Computed values

| compound | symmetry | system | functional | remark | result | observed |
|---|---|---|---|---|---|---|
| Sn$_{3}$SSe$_{5}$ | Cm, monoclinic | 2D sheet, 1L nanosheet | DFT (LDA) | doubtful: it includes the strain energy of another functional's geometry | formation enthalpy -0.32 eV/atom | - |
| In$_{2}$AlAsSb$_{2}$ | Imm2, orthorhombic | (0 1 0) facet, slab thickness = 13.2 Å | DFT-r2SCAN | - | γ$_{surf}$ 0.47 J/m2 | - |
| LaSi2NbO8 | I-4m2 | (100) surface, 10.3 Å film | DFT-r2SCAN | doubtful: it includes the strain energy of another functional's geometry | γ$_{surf}$ 0.53 J/m2 | - |
| Bi2SSeTe | R3m, no. 160 | - | DFT-r2SCAN | - | theoretical lowest direct band-gap energy E$_{dir}$ 0.378 eV | - |
| Ta8Si7C | Fm-3m | - | DFT-PBE | - | formation enthalpy -0.08 eV/atom | - |
| Zn$_{3}$S$_{2}$Se | P3m1, trigonal | - | DFT-PBEsol | - | formation enthalpy -0.75 eV/atom | - |
| Zn$_{4}$S$_{3}$O | P$\bar{4}$3m, cubic | - | DFT-PBE | - | compression modulus 80 GPa | - |
| rhombohedral Bi | - | (11$\bar{2}$0) facet, slab thickness = 6.9 Å | DFT-PBE | - | γ$_{surf}$ 0.37 J/m2 | Bi (phase not stated): mean surface energy 0.501 J/m² (509 to 518 K) |
| W$_{2}$SSe$_{3}$ | P3m1, trigonal | neutral Se-on-S antisite (SeS), 24-atom supercell, elemental reference states | DFT (LDA) | doubtful: it includes the strain energy of another functional's geometry | formation energy 0.74 eV | - |
| α-LiAlO2 | R-3m | (11-20) surface, 5.7 Å film | PBE+D3(BJ) | doubtful: it includes the strain energy of another functional's geometry | γ$_{surf}$ 2.34 J/m2 | - |
| Ru$_{11}$Pt | Pmm2, orthorhombic | - | MACE-MPA-0 (machine-learned potential) | - | formation enthalpy 0.01 eV/atom | - |
| Be6MnFeCo2Zn6 | I-42m | - | DFT-PBE | doubtful: it includes the strain energy of another functional's geometry | formation enthalpy 0.03 eV/atom | - |
| CdCl2-type NiCl$_{2}$ | R$\bar{3}$m, rhombohedral | (0001) biaxial strain, ε$_{∥}$ = -4.5% | PBEsol+SOC | - | maximum atom-resolved spin moment 1.429 μ_B | unstrained NiCl2 (CdCl2 type, R-3m): ordered moment 2.11 μB (for Ni) |
| CdHgZn$_{2}$S$_{4}$ | P3m1, trigonal | neutral missing S atom (VS) (next to 4 Zn), 32-atom simulation cell | DFT-PBEsol | - | theoretical max. energy gap near E$_{F}$ 1.028 eV; theoretical gap between the highest occupied and lowest unoccupied levels 1.028 eV | - |
| FePt2Ni | P4/mmm | (110) surface, 7.7 Å film | DFT-PBE | - | total magnetic moment per atom 1.11 μB per atom | - |
| rock-salt TiN | Fm-3m | O substituting for N, 12.5% O | DFT-PBEsol | - | D(E) averaged from about 0.4 eV below to about 0.4 eV above E$_{F}$ 0.390 states/eV per atom | - |
| Sr6PbSnO2 | P4/mmm | - | PBE+D3 | - | formation enthalpy -1.55 eV/atom | - |
| Sr$_{2}$TiSnO$_{6}$ | P4/mmm, tetragonal | - | DFT-PBE | - | formation enthalpy -2.64 eV/atom | - |
| AlInP$_{2}$ | P$\bar{4}$m2, tetragonal | - | GW (G0W0@PBE) | - | theoretical band gap 2.09 eV | In0.5Al0.5P (zincblende random alloy, F-43m): smallest direct gap 2.6 eV (film, low-temperature optical absorption) |
| HfTa2C3 | C2/m | P substituting for C (site 1 of 2), 1 in 15 | DFT-r2SCAN | - | a-axis length 5.587 Å; cell parameter along the b axis 9.675 Å; lattice constant c 3.222 Å; mean distance between the dopant and its 6 nearest neighbours 2.424 Å; relative change in mean atomic volume 2.983 % | - |
| VS2 | P42/mnm | (100) surface, 17.0 Å film | DFT-PBEsol | - | work function Φ 5.76 eV | - |
| BiSb$_{3}$Te$_{6}$ | Cm, monoclinic | neutral interstitial O (O$_{i}$), 30-atom supercell, elemental reference states | MACE-MPA-0 (machine-learned potential) | doubtful: it includes the strain energy of another functional's geometry | formation energy -0.68 eV | - |
| CdCl2 | R-3m | sheet, 2 layers | HSE06@PBE | - | ionization potential 8.94 eV | - |
| Si$_{2}$CGe | P$\bar{4}$m2, tetragonal | - | r2SCAN+D3(BJ)-ATM+SOC | - | D(E) averaged from about 0.4 eV below to about 0.4 eV above E$_{F}$ 0.161 states/eV per atom | - |
| alpha-Ga2O3 | R-3c | (0001) surface, 6.7 Å film | RPBE+D3 | doubtful: it includes the strain energy of another functional's geometry | γ$_{surf}$ 1.73 J/m2 | - |
| Sn$_{2}$S$_{3}$Se | Cm, monoclinic | 2D sheet, 3L | PBE+D3(BJ) | - | cleavage energy 0.34 J/m2 | - |
| PbSnSTe | Cm, monoclinic | - | r2SCAN+rVV10 | - | volume 29.2 A^3/atom | - |
| NbW$_{3}$Se$_{3}$S$_{5}$ | Pm, monoclinic | - | rev-vdW-DF2 | - | D(E) averaged from about 0.4 eV below to about 0.4 eV above E$_{F}$ 0.379 states/eV per atom | - |
| LiErO$_{2}$ | I4$_{1}$/amd, tetragonal | (0 0 1) facet, slab thickness = 5.2 Å | DFT-PBE | - | average nearest-neighbor distance ⟨d$_{NN}$⟩ 2.167 Å; film thickness t from the outermost nuclear positions 2.574 Å; shortest interatomic distance 2.135 Å | - |
| WMoSe$_{3}$Te | P3m1, trigonal | Fe-on-Mo substitution (FeMo) (next to 6 Se), 1 out of 6 | DFT-PBE | - | net spin magnetization integrated over the cell 0.000 μ_B; maximum atom-resolved spin moment 0.000 μ_B | - |
| Rb3Cl2Br | P-6m2 | Se substituting for Br, 1 in 4 | PW91 | - | net spin magnetization integrated over the cell 1 μ_B; maximum atom-resolved spin moment 0.351 μ_B | - |
| CdTeMoO$_{6}$ | P$\bar{4}$2$_{1}$m, tetragonal | 2D sheet, 1L nanosheet | rev-vdW-DF2 | - | ionization potential 8.24 eV | - |